formula & space group & case & method & remark & result & experiment \\
\hline
zinc-blende gallium antimonide & F-43m, cubic & (001) in-plane biaxial strain of +2.4% & DFT-PBEsol & - & theoretical E_gap 0.00 eV & unstrained GaSb (zincblende, F-43m): band gap 0.67 eV (300 K) \\
vacancy-ordered double perovskite rubidium hexachlorozirconate & - & with the lattice vectors of Rb2TiCl6 & r²SCANh & - & theoretical minimum direct band gap 4.722 eV & - \\
tetragonal barium molybdate & - & at 12 GPa & DFT (LDA) & - & me* 1.64 m₀ & - \\
hexagonal lithium antimonide & - & - & mBJ & - & me* 0.32 m₀ & - \\
HfTi2B6 & R-3m & - & PET-OMAD-S (machine-learned potential) & - & GH 227.4 GPa; polycrystalline Young's modulus (Hill) 509.6 GPa; max. Γ phonon freq. (computed cell) 877.7 cm-1; mixing energy relative to TiB2 and HfB2 in the P6/mmm structure 21.73 meV/atom; Poisson's ratio (Voigt–Reuss–Hill average) 0.121; vL (polycrystal) 8.657 km s⁻¹ & - \\
YScNi2Bi2 & P-4m2, tetragonal & - & DFT (LDA) & - & mean atomic volume 20.1 Å^3/atom & - \\
CoAuAl2 & Fm-3m, cubic & - & DFT-PBEsol & - & elastic stiffness coefficient c44 79.04 GPa; Drude plasma energy ħω_p averaged over directions 5.996 eV; direction-averaged resistivity scaling figure of merit (ρ0λ) 8.124 10⁻¹⁶ Ω m²; Poisson's ratio (Voigt–Reuss–Hill average) 0.410 & - \\
AlB2-type yttrium diboride & - & - & DFT-r2SCAN & without LO-TO splitting & highest optical phonon frequency at Γ 604 cm-1 & - \\
NiAs-type SnCu & P63/mmc, hexagonal & uniaxial strain ε = +2% along [0001] & DFT-PBEsol & - & DOS near EF (about ±0.2 eV) 0.334 states/eV per atom; average vF 11.46 10⁵ m/s; Drude plasma energy ħω_p averaged over directions 8.185 eV; ωp (basal plane) 8.497 eV; c-axis Drude plasma frequency 7.524 eV; direction-averaged resistivity scaling figure of merit (ρ0λ) 8.969 10⁻¹⁶ Ω m² & - \\
InGa2N3 & P3m1 & - & DFT-PBEsol & - & elastic stiffness coefficient c33 345.7 GPa; elastic stiffness coefficient c44 65.92 GPa; Poisson's ratio (Voigt–Reuss–Hill average) 0.290; empirically predicted hardness HV 12.03 GPa; vL (polycrystal) 6.464 km s⁻¹; isotropic aggregate VS 3.514 km s⁻¹ & - \\
LaRuSi3 & I4mm, tetragonal & - & DFT-r2SCAN & - & mean atomic volume 18.1 Å^3/atom & - \\
TiTaVAl5 & P4/mmm, tetragonal & - & PET-OMAD-S (machine-learned potential) & - & lowest q = 0 optical phonon frequency ν_opt (minus sign if imaginary) 139.4 cm-1 & - \\
zinc-blende cadmium sulfide & F-43m, cubic & - & DFT-HSE06 & - & theoretical E_gap 1.90 eV & band gap 2.42 eV (sphalerite, 298 K) \\
zinc-blende GaAs & F-43m & - & DFT (LDA) & - & mean atomic volume 22.1 Å^3/atom & volume 22.59 Å³/atom (diffraction) \\
B2 LuAu & Pm-3m & - & PET-OMAD-S (machine-learned potential) & - & vL (polycrystal) 3.125 km s⁻¹; isotropic aggregate VS 1.536 km s⁻¹; Debye characteristic temperature from elastic data 185.5 K & - \\
Ga2AlPAs2 & I-4m2, tetragonal & - & HSE06@PBE & - & theoretical E_gap 2.10 eV & - \\